Computed values

According to r2SCAN, GaNi6Si (P4/mmm, tetragonal) has a net spin moment of 0.2 μB/atom.
At the r2SCAN level, BCo3FeY (P6/mmm, hexagonal) shows a theoretical E_g of 0.0 eV.
According to r2SCAN, Sc3Zr2In3 (Immm) has an atomic volume of 23 Å³ per atom.
According to r²SCAN+rVV10, CeO6Sr2Ta (C2/m, monoclinic) has an atomic volume of 15 Å³ per atom.
According to r²SCAN+rVV10, CuPt2Ti (I4/mmm, tetragonal) has an atomic volume of 14 Å³ per atom.
According to r2SCAN, BiPSc2 (P63/mmc, hexagonal) has a net spin moment of 0.0 μB/atom.
According to r2SCAN, Ba2CuSi (R3m, rhombohedral) has a net spin moment of 0.0 μB/atom.
At the r2SCAN level, Al5Fe6Mn (Cmmm, orthorhombic) shows a net spin moment of 0.0 μB/atom.
At the r²SCAN+rVV10 level, Hg2CdTe2Se (Cmc21) shows a volumetric mass density of 7.20 g/cm3, an E_hull (compound itself excluded from the hull) of 36 meV/atom and a cohesive energy of the solid of 2.07 eV/atom.
At the r2SCAN level, a neutral Pd vacancy in B33 PdZr shows a total magnetic moment difference (cell with one vacancy minus perfect cell) of 1.8 μB.
At the r2SCAN level, a neutral O vacancy in Cu2Li5Ni3O10 (P-1, triclinic) shows a total magnetic moment difference (cell with one vacancy minus perfect cell) of 2 μB.
According to evGW0 from r²SCAN, tetradymite-type Sb2SeTe2 has a minimum vertical QP gap in eigenvalue-only self-consistent GW with fixed W (evGW0) of 0.39 eV. When it is measured, the band gap is 0.34 eV (296 K, optical transmission).
According to r²SCAN+rVV10, β-As2Te3 has a theoretical direct band gap of 0.34 eV. Measurements on As2Te3 (C2/m) find a band gap of 1.0 eV (298 K).
According to r2SCAN, Fe3GeTi2 (P63/mmc, hexagonal) has an average energy of a set of vacancies of 2.48 eV.
At the r2SCAN level, CdCoZr (Cmcm, orthorhombic) shows a largest local moment of 1.17 μB, a volume magnetization μ_0M of 0.00 T, a magnitude of the spin polarization at the Fermi level of 0.00 % and an energy of the lowest non-ferromagnetic order relative to the ferromagnetic state of -6 meV per magnetic atom.
At the r²SCAN+rVV10 level, a (112)-oriented AgCuSnTe4Zn surface (I-4, tetragonal) (remark: may be polar) shows a surface energy γ of 0.5 J/m^2.
According to r2SCAN, LiCu5B12O24 (I-4) (remark: the magnetic order is undecided) has a largest local moment of 0.67 μB, a volume magnetization μ_0M of 0.13 T, a magnitude of the spin polarization at the Fermi level of 100 % and an energy of the lowest non-ferromagnetic order relative to the ferromagnetic state of 3 meV per magnetic atom.
At the HSE06 level, 8H-SiC (P63mc) shows a theoretical direct band gap of 3.86 eV, a volumetric mass density of 3.24 g/cm3 and an E_hull (compound itself excluded from the hull) of -276 meV/atom. When SiC (cubic, F-43m) is measured, the smallest direct gap is 6.0 eV (300 K). When SiC (phase not stated) is measured, the density is 3.21 g/cm³ (300 K).
According to r2SCAN, InZn2Zr2 (P4/mbm, tetragonal) has an atomic volume of 19 Å³ per atom.
According to r²SCAN+rVV10, Ir2SbSn (Pmc21, orthorhombic) has a formation energy from the elements of -0.3 eV/atom.
At the r2SCAN level, Ba24O72PoTe15 (P3m1, trigonal) shows an atomic volume of 15 Å³ per atom.
According to PBE0, Ag7Au8F32Mg (I422, tetragonal) has a theoretical E_g of 0.0 eV.
At the HSE06 level, O16P3Sb4Te (Cm, monoclinic) shows a theoretical E_g of 1.8 eV.
According to HSE06, Cs2S6Sb2Sn (P-3, trigonal) has a theoretical direct band gap of 2.09 eV and a theoretical E_g^SOC of 1.90 eV.